Computed values

Task: estimate the r2SCAN result for Au₂In in P6₃/mmc.
Answer: average volume per atom 19 A^3/atom

Q: What does PBE give for MnP-type VAs in Pnma (+3% biaxial strain in the (010) plane, other dimensions held)?
A: The average nearest-neighbour interatomic distance is 2.475 angstrom, the shortest V nearest-neighbour distance is 2.475 angstrom and the longest V bond length in the first coordination shell is 3.141 angstrom.

Q: What does PET-OMat-S (machine-learned potential) give for BVCSn in P3m1?
A: The average volume per atom is 13 A^3/atom.

Q: What does HSE06 give for GeSnSSe in R3m (+2% biaxial strain in the (0001) plane)?
A: The theoretical minimum direct band gap is 0.319 eV.

Task: estimate the r2SCAN result for W in Fm3̄m.
Answer: average volume per atom 16 A^3/atom
When W (Im-3m) is measured, the volume is 15.85 Å³/atom (diffraction).

Q: What does PBEsol give for InAlP₂ in P4̄m2 (-1.5% biaxial strain in the (001) plane, other dimensions held)?
A: The softest optical mode frequency at q = 0 (negative if unstable) is 89.44 cm⁻¹ and the ⟨ε_∞⟩ is 9.402.

Task: estimate the PBEsol result for RhPtO₄ in Cmmm.
Answer: density 9.506 g/cm³, average nearest-neighbour interatomic distance 1.960 angstrom, unit-cell edge length a 6.337 angstrom, lattice parameter b 6.379 angstrom, c 3.128 angstrom and average distance from the Rh site to its 6 nearest neighbors 1.968 angstrom

Q: What does PET-OMat-S (machine-learned potential) give for L12 ScAl₃ in Pm3̄m (+1.5% biaxial strain in the (001) plane) (remark: without LO-TO splitting)?
A: The maximum zone-center phonon frequency (no LO-TO splitting) is 324 cm⁻¹.

Task: estimate the PBE0@PBE result for MgZn₂O₃ in Cm (Cm order with 44% unlike pairs).
Answer: theoretical electronic band gap 3.8 eV
In the lab, MgZn2O3 (alloy, P63mc) shows a band gap of 3.99 eV (film, optical transmission).

Task: estimate the PBEsol result for an atomically thin sheet of WMoSe₄ (+2.4% biaxial strain in its plane).
Answer: EA 4.0 eV

Task: estimate the AM05 result for fcc Ru.
Answer: average DOS within approximately ±0.4 eV of the Fermi level 1.111 states/eV per atom

Task: estimate the LDA result for delafossite AgInO2 in R-3m.
Answer: average volume per atom 14 A^3/atom
In the lab, it shows a volume of 14.63 Å³/atom (diffraction).

Task: estimate the PET-OMat-S (machine-learned potential) result for CrTi₃ZrN₅ in I4mm.
Answer: average volume per atom 10 A^3/atom

Q: What does LDA give for AlBP2 in P-3m1?
A: The average volume per atom is 14 A^3/atom.

Q: What does PET-OMat-S (machine-learned potential) give for In₄P₂NSb in R3m (-0.5% biaxial strain in the (0001) plane)?
A: The average volume per atom is 26 A^3/atom.

Task: estimate the PBEsol result for In₂Al₃N₅ in R3m (+2% biaxial strain in the (0001) plane).
Answer: lattice strain Δd/d_0 of the (0001) planes -0.957 %